Ta (P2/m) (without spin polarization) was studied in DFT-r2SCAN, where its V/N equals 18 Å^3/atom. In experiments on Ta (P-421m), the volume is 18.41 Å³/atom (diffraction).
LaVO3 (Pnma) was studied in DFT-r2SCAN, where its V/N equals 12 Å^3/atom. When LaVO3 (Pnma) is measured, the volume is 12.08 Å³/atom (diffraction).
Within DFT-r2SCAN, Pd6Pt19Cu7 (R32) is found to have a V/N of 14 Å^3/atom.
Pt5Ag3Ga2 (P-6m2) was studied in revTPSS, where its V/N equals 17 Å^3/atom.